Computed values

cubic Ba4Po3S (No. 221) | r2SCAN+D3(BJ)-ATM | directionally averaged hole effective mass (harmonic mean) 0.364 mₑ
orthorhombic CaPbZr2O6 (No. 44) | PBEsol | direction-averaged optical dielectric constant 5.645 | mean long-wavelength refractive index 2.376
tetragonal MnFe2Co3 (No. 123) | PBEsol | elastic modulus C13 155.4 GPa | elastic modulus C33 321.6 GPa | elastic modulus C44 145.2 GPa | largest on-site spin moment 2.999 μ_B | νH 0.267 | longitudinal wave velocity of the polycrystalline aggregate 6.574 km s⁻¹
chalcopyrite zinc silicon phosphide (No. 122), uniaxially strained by -2% along [110] | HSE06 | volume per atom 18.8 Å³ per atom
hexagonal gallium(II) sulfide, uniaxially strained by +3% along [11-20] | rVV10 | volume per atom 22.6 Å³ per atom; vs expt.: unstrained GaS (P63/mmc): volume = 21.57 Å³/atom (diffraction)
orthorhombic K3NaAg2Te3 (No. 38) | PBEsol | volume per atom 28.7 Å³ per atom
trigonal SrGeSeO6 (No. 149), in the SrGeTeO6 lattice | DD-r2SCANH | calculated bandgap energy 5.46 eV
tetragonal BeMgSn2P4 (No. 121) | rVV10 (remark: without LO-TO splitting) | highest-frequency Γ mode without LO–TO splitting 513 cm^-1
LiScNiSn (F-43m) | PBEsol | directionally averaged hole effective mass (harmonic mean) 0.380 mₑ | Voigt–Reuss–Hill shear modulus 71.09 GPa | Hill-averaged Young's modulus 172.6 GPa | elastic modulus C11 170.2 GPa | elastic modulus C12 65.82 GPa
monoclinic YScAg4 (No. 12), +1.5% biaxial strain parallel to (010) | OFR2 | DOS within ~0.2 eV of EF 0.403 states/eV per atom | ΔE vs. the undeformed cell 3.078 meV/atom | average in-plane stress (tensile positive) 1.701 GPa
AuNO2F6 (P2/m), at 1 GPa | r2SCAN+D3(BJ) | lowest zone-center optical phonon frequency (negative if imaginary) 51.10 cm^-1
tetragonal LaZnSi (No. 109) | N12 | ΔHf -0.70 eV per atom
tetragonal LuSb2O4Cl (No. 123), +1.6% biaxial strain parallel to (100) | r2SCAN+D3(BJ) | ΔE vs. the undeformed cell 3.130 meV/atom | average in-plane stress (tensile positive) 2.039 GPa
BaAg2Te2 (I4/mmm) | r2SCAN-L | volume per atom 29.6 Å³ per atom
orthorhombic Zr3N2O3 (No. 63) | r2SCAN | calculated smallest direct gap 3.393 eV
rhombohedral Mg2AlNbO6 (No. 146) | r2SCAN | volume per atom 10.1 Å³ per atom